Compound, Symmetry, Functional, Remark, Result, experiment
F6 Ni1 Sc1, C2, r2SCAN+U, -, cell volume per atom 11.7 Å³/atom, -
rubidium silver bismuth chloride, I4/m, HSE06, -, calculated band gap 3.16 eV, -
P1 S1 U1, P4/nmm, LDA, the magnetic order is undecided, site magnetic moment (max.) 1.43 μ_B; Js 0.00 T; magnitude of the spin polarization at the Fermi level 0.0 %; energy gain of the FM state over the most stable alternative spin configuration -1 meV per magnetic atom, "ordered moment 1.6 μB (ZrSiS type, for U), saturation moment per atom 0.3433 μB (single crystal, 20 K, vibrating-sample magnetometry)"
H6 In1 Rb2 Rh1, Fm-3m, r2SCANh, -, calculated band gap 1.54 eV, -